DFT results

DFT (LDA) predicts that Au₂NiPt in P-6m2 has a ρ of 18.25 g/cm^3, an average nearest-neighbor distance of 2.657 Å, a length of lattice vector a of 2.748 Å, a c lattice constant of 9.012 Å and an average of the 12 shortest interatomic distances from the Ni site of 2.687 Å.
DFT (PBE) predicts that Al₃N₈Sc₅ in P2/m (Pm order with 54% unlike pairs) has a ρ of 4.109 g/cm^3, an average nearest-neighbor distance of 2.134 Å, a length of lattice vector a of 5.395 Å, a b of 3.091 Å, a c lattice constant of 10.26 Å and an angle β between the conventional lattice vectors a and c of 99.53 degrees.
DFT (PBE) predicts that VGeSi in I4mm has a ρ of 6.038 g/cm^3, an average nearest-neighbor distance of 2.608 Å, a length of lattice vector a of 3.217 Å, a c lattice constant of 8.060 Å and an average of the 10 shortest interatomic distances from the V site of 2.644 Å.
DFT (PBEsol) predicts that Bi3AsS3 in R3m has a ρ of 6.642 g/cm^3, an average nearest-neighbor distance of 2.384 Å, a length of lattice vector a of 10.29 Å, a c lattice constant of 6.533 Å and an average of the 3 shortest interatomic distances from the Bi site of 2.893 Å.
Measurements on HfRu (Pm-3m) find a = 3.225 Å (diffraction). DFT (r2SCAN) gives CsCl-type HfRu a ρ of 13.84 g/cm^3, an average nearest-neighbor distance of 2.793 Å, a length of lattice vector a of 3.225 Å and an average of the 8 shortest interatomic distances from the Hf site of 2.793 Å.
DFT (LDA) predicts that GaInN2 in Pmn21 (Pm order with 50% unlike pairs) has a ρ of 6.806 g/cm^3 and an average nearest-neighbor distance of 1.974 Å.
DFT (PBEsol) gives Nb₃O₈Ti in P-43m a ρ of 6.180 g/cm^3, an average nearest-neighbor distance of 1.965 Å, a length of lattice vector a of 4.962 Å and an average of the 8 shortest interatomic distances from the Nb site of 2.155 Å.
DFT (PBEsol) predicts that Al₆BaZr in P4/mmm has a ρ of 4.025 g/cm^3, an average nearest-neighbor distance of 2.959 Å, a length of lattice vector a of 4.315 Å, a c lattice constant of 8.649 Å and an average of the 12 shortest interatomic distances from the Al site of 3.055 Å.
DFT (PBE) predicts that CGe₂Si in R3m (at 12 GPa) has a ρ of 5.419 g/cm^3, an average nearest-neighbor distance of 2.036 Å, a shortest bond length from Ge to its first coordination sphere of 2.065 Å, a maximum distance from Ge to its first-shell neighbors of 2.895 Å and a ΔV/V0 of -12.69 %.
DFT (PBEsol) gives AgC₆ in P6/mmm a ρ of 3.167 g/cm^3, an average nearest-neighbor distance of 1.689 Å, a length of lattice vector a of 4.246 Å and an average of the 12 shortest interatomic distances from the Ag site of 3.336 Å.
DFT (PBEsol) gives Pb₃S₄Zn in R-3m a ρ of 7.366 g/cm^3, an average nearest-neighbor distance of 2.807 Å, a length of lattice vector a of 4.001 Å, a c lattice constant of 39.76 Å and an average of the 6 shortest interatomic distances from the S site of 2.849 Å.
rev-vdW-DF2 gives GaInNSb in R3m a ρ of 6.604 g/cm^3, an average nearest-neighbor distance of 2.236 Å, a length of lattice vector a of 3.213 Å, a c lattice constant of 27.03 Å and an average In-site bond length (first coordination sphere) of 2.280 Å.